With PBEsol, we obtain for Al5 Cr3 V1 in #44 a magnetization M of 0.22 μB/atom.
Calculations on a (112̄0) surface slab of La1 P2 Sc1 (about 12 Å thick (on the ordered crystal's own axes)) with PBEsol yield a workfunction of 3.65 eV.
With r²SCAN, we obtain for the point defect Va(V) (q = 0) in Ba1 K2 Mn1 O8 V2 in #164 (28-atom cell) a mean outward displacement of first-shell atoms from the defect site of 0.309 Å and a max. displacement of host atoms of 1.460 Å.
Calculations on Ba1 O4 S1 in #62 with HSE06 yield a cell length a of 8.911 Å, a b of 5.507 Å, a cell length c of 7.199 Å, a ρ_calc of 4.388 g/cm³, an average nearest-neighbor distance ⟨dNN⟩ of 1.690 Å and a minimum nearest-neighbour distance of 1.461 Å. Experimentally, it has a = 8.881 Å (synchrotron powder XRD, on the paper's own axes) and a density of 4.5 g/cm³ (orthorhombic, 298 K).
With HISS, we obtain for Ga1 In3 S1 Te3 in #8 (remark: doubtful) a computed energy of the lowest unoccupied state relative to the highest occupied state of 0.047 eV.
With HSE06, we obtain for a neutral In vacancy (site 1 of 2) in In2Ga2Al3N7 in R3m (42-atom cell) a computed largest energy gap near the Fermi level of 0.624 eV, a computed energy of the lowest unoccupied state relative to the highest occupied state of 0.624 eV, a total spin magnetic moment of the cell of 3 μ_B and a max. atomic spin moment ms of 0.620 μ_B.
Calculations on Se6 Sn1 V1 Zr1 in #8 with r²SCAN yield a computed E_gap of 0.00 eV.
With HSE06, we obtain for Hf substituting for Zr (site 1 of 2) in ZrCo3B2 in R-3m (1 in 6) a N(E) within ~0.4 eV of EF of 0.282 states/eV per atom.
Calculations on the (110) surface of NiAu4 in I4/m (8.9 Å film) with r²SCAN yield a computed E_gap of 0.00 eV.
Calculations on the (001) surface of BaSiO3 in P212121 (6.2 Å film) with rigid-ion Morse (force field) yield a surface energy γ of 0.53 J/m^2.
With HSE06, we obtain for a (112̄0) slab of Co1 Cu1 P2 Sr2 in #187 (5.9 Å film) an ionization energy of 3.72 eV.
With PBEsol, we obtain for a (112̄0) slab of Al3 As3 In1 Sb1 in #160 (10.4 Å film) an ionization energy of 5.01 eV.
With EV93, we obtain for the point defect v(Sb) (q = 0) (site 3 of 4) in Al3 In3 P2 Sb4 in #1 (24-atom cell) a computed energy of the lowest unoccupied state relative to the highest occupied state of 0.000 eV.
With PBEsol, we obtain for a (100) slab of Al1 Zn1 Zr2 in #139 (10.7 Å film) a workfunction of 3.85 eV.
Calculations on the point defect Ca(Cd) in stannite Cu₂CdGeSe₄ in #121 (1 in 4) with HSE06 yield a cell length a of 5.870 Å, a cell length c of 11.01 Å, an average nearest-neighbor distance at the 4-coordinate dopant site of 2.796 Å and a change in cell volume per atom of 1.321 %.
With PBEsol, we obtain for a (112̄0) slab of C2 Hf1 Sb2 Sc3 in #156 (8.4 Å film) (remark: doubtful: this method may have relaxed the cell to another structure than the given one) a N(E) within ~0.2 eV of EF of 0.556 states/eV per atom.
With HSE06+D3, we obtain for a two-dimensional crystal of Se2 Sn1 in #166 (5 layers) a computed E_gap of 1.21 eV. Measurements on bulk Se2 Sn1 (P-3m1) find a band gap of 1.2 eV (300 K, optical absorption).
With PBEsol, we obtain for Co1 Hf1 Ni1 Si3 in #160 a N(E) within ~0.4 eV of EF of 0.393 states/eV per atom.
Calculations on the point defect Al(Cd) (site 3 of 3) in ordered Cd₀.₅Hg₀.₅Te in #156 (1 in 9) with r²SCAN+D3(BJ)+SOC (remark: doubtful: it includes the strain energy of another functional's geometry) yield a substitutional energy of 0.60 eV.
Calculations on the point defect v(Ru) (q = 0) (next to 7 Ti and 1 W) in Ru4 Ti3 W1 in #166 (32-atom cell, from the pure elements) with r²SCAN yield a defect formation energy of 1.71 eV.
Calculations on F6 K2 U1 in #189 with PBEsol+SOC (remark: doubtful: the moment doesn't fit the electron count, so bands are partly filled on this k-mesh) yield a max. atomic spin moment ms of 1.565 μ_B and a largest orbital moment magnitude on any atom of 2.900 μ_B.
Calculations on the (10-10) surface of Y3IrNi2Al3 in P-62m (12.1 Å film) with HSE06 yield a computed E_gap of 0.00 eV.
Calculations on the point defect Pb(Pt) in Ca2 N1 Ni1 Pt1 in #123 (1 in 6) with PBEsol yield a N(E) within ~0.4 eV of EF of 0.476 states/eV per atom.
Calculations on the point defect W(Cr) in Au1 Cr1 Pd2 in #123 (1 in 8) with r²SCAN yield a cell length a of 4.002 Å, a cell length c of 3.858 Å, an average nearest-neighbor distance at the 12-coordinate dopant site of 2.757 Å and a change in cell volume per atom of 0.091 %.
With HSE12s, we obtain for a (010) slab of Ga2 S1 Se2 in #8 (5.6 Å film) a CBM depth below vacuum of 3.96 eV.
With HSEsol, we obtain for the point defect Va(V) (q = 0) (site 3 of 3) in Cr3 Mn2 V3 in #47 (32-atom cell) a N(E) within ~0.4 eV of EF of 0.542 states/eV per atom.
Calculations on Co4 Hf3 Sc4 Zr3 in #2 with PBEsol yield an average volume per atom of 18.7 Å3/atom.
With HSE12s, we obtain for Bi1 Cu1 Mg14 in #187 a N(E) within ~0.4 eV of EF of 0.352 states/eV per atom.
Calculations on the point defect Si(Al) in Al1 Mg2 Na1 S4 in #121 (1 in 8) with r²SCAN+D3(BJ) yield a total spin magnetic moment of the cell of 1 μ_B and a max. atomic spin moment ms of 0.258 μ_B.
With r²SCAN, we obtain for a (101̄0) surface slab of N3 Sc1 Zr2 (about 11 Å thick ({211} on the underlying cubic axes)) a workfunction of 3.98 eV.
With r²SCAN, we obtain for a (10-10) film of YbAuSb (about 8 Å thick, with Pd for the outermost Au) (remark: 4f levels left out) a computed E_gap of 0.00 eV.
Calculations on Ni2 Si6 Ti1 in #164 with PET-OMat-S (machine-learned potential) yield a shear modulus (VRH average) of 59.95 GPa, an aggregate Young's modulus Y (VRH) of 155.6 GPa, an elastic modulus C11 of 204.2 GPa, an elastic modulus C12 of 111.6 GPa, an elastic modulus C13 of 74.08 GPa and an elastic modulus C33 of 227.9 GPa.